First-principles data

SrTiF5 (space group C2/c, no. 15) by mBEEF => maximum spin magnetic moment on a single atom 0.960 Bohr magnetons
Ta2MoVS8 (space group Pmm2, no. 25) by HSEsol => maximum spin magnetic moment on a single atom 1.461 Bohr magnetons
NiS6F2 (space group C2/m, no. 12) by HSE06 hybrid DFT (remark: not the ground state) => maximum spin magnetic moment on a single atom 1.723 Bohr magnetons
Ca3MnNiO6 (space group R-3c, no. 167) by r²SCAN+rVV10 (remark: not the ground state) => maximum spin magnetic moment on a single atom 2.571 Bohr magnetons [measured: ordered moment 2.2 μB (for Mn, neutron powder diffraction)]